Calculated properties

hexagonal AlNbTiC (P-6m2)
functional: DFT (PBEsol)
lattice parameter a: 3.052 Å
lattice constant c: 13.80 Å
calculated density: 5.364 g/cc
mean NN distance: 2.303 Å
minimum interatomic distance: 2.089 Å

B2 RuAl (Pm-3m)
functional: DFT (PBE)
lattice parameter a: 3.003 Å
calculated density: 7.851 g/cc
mean NN distance: 2.601 Å
minimum interatomic distance: 2.601 Å
experiment: a = 2.992 Å (diffraction), density 7.87 g/cm³ (CsCl type (B2), theoretical density)

orthorhombic ordered Hf0.25Ti0.75O2 (Cmmm)
functional: DFT (PBEsol)
lattice parameter a: 6.551 Å
cell length b: 6.592 Å
lattice constant c: 6.026 Å

zinc-blende Si0.5Ge0.5
functional: DFT (LDA)
lattice parameter a: 5.512 Å

hexagonal Ni2SbTe2 (P63/mmc)
functional: rev-vdW-DF2
lattice parameter a: 3.920 Å
lattice constant c: 15.68 Å
calculated density: 7.872 g/cc
mean NN distance: 2.583 Å
average spacing between adjacent layers: 7.838 Å
experiment: a = 3.903, c = 15.634 Å (diffraction)

SnSiO4 (P-421m), Bi substituting for Sn, 1 in 4
functional: DFT (r2SCAN)
lattice parameter a: 4.502 Å
lattice constant c: 6.026 Å
mean dopant–neighbour distance over the 6 closest atoms: 2.162 Å
lattice volume change on a per-atom basis: 3.371 %

Ni3Sn2Sb2 (C2/m)
functional: DFT (PBE)
lattice parameter a: 12.33 Å
cell length b: 4.095 Å
lattice constant c: 5.304 Å
calculated density: 8.351 g/cc
mean NN distance: 2.595 Å
lattice angle β of the conventional cell: 102.6 deg

SnAlY2Ge2, (100) slab, roughly 10 angstroms thick, using the ordered phase's crystallographic axes
functional: DFT (PBE)
lattice parameter a: 4.250 Å
cell length b: 6.016 Å
mean NN distance: 2.862 Å
thickness t measured between outermost atomic centres: 8.432 Å

Ti2AlC MAX phase (P63/mmc), P substituting for C, 1 in 8
functional: DFT (PBEsol)
lattice parameter a: 3.077 Å
lattice constant c: 13.65 Å
mean dopant–neighbour distance over the 6 closest atoms: 2.265 Å
lattice volume change on a per-atom basis: 2.657 %

tetragonal ZnNiCaP2 (I-4m2), Fe dopant on a Ni site, 1 in every 5 substituted
functional: DFT (PBEsol)
lattice parameter a: 3.843 Å
lattice constant c: 10.49 Å
mean dopant–neighbour distance over the 4 closest atoms: 2.278 Å
lattice volume change on a per-atom basis: 0.032 %

spinel cadmium gallium oxide (Fd-3m)
functional: DFT (PBE)
lattice parameter a: 8.737 Å
experiment: a = 8.601 Å (diffraction)

CaFeP2O7 (P-1), Ge substituting for P (site 1 of 2), 1 in 8
functional: DFT (PBEsol)
lattice parameter a: 6.472 Å
cell length b: 6.531 Å
lattice constant c: 6.574 Å
mean dopant–neighbour distance over the 4 closest atoms: 1.755 Å
lattice volume change on a per-atom basis: 1.468 %

Hg3Zn3S4Se2 (P3m1), Cl substituting for Se (next to 4 Hg), 1 in 6
functional: DFT (PBEsol)
lattice parameter a: 4.003 Å
lattice constant c: 20.29 Å
mean dopant–neighbour distance over the 4 closest atoms: 2.858 Å
lattice volume change on a per-atom basis: 0.856 %

orthorhombic Al2Au2Th (Cmme)
functional: DFT (r2SCAN)
lattice parameter a: 6.210 Å
cell length b: 6.223 Å
lattice constant c: 10.41 Å

tetragonal TiYSi (P4/nmm), vanadium dopant on a Ti site, 12.5% V-doped
functional: DFT (PBEsol)
lattice parameter a: 3.977 Å
lattice constant c: 7.501 Å
mean dopant–neighbour distance over the 8 closest atoms: 2.698 Å
lattice volume change on a per-atom basis: -0.922 %

rhombohedral silver sulfobromide (R3), Se dopant on a Br site, 25% Se-doped
functional: DFT (r2SCAN)
lattice parameter a: 6.729 Å
lattice constant c: 8.480 Å
mean dopant–neighbour distance over the 6 closest atoms: 2.764 Å
lattice volume change on a per-atom basis: -0.890 %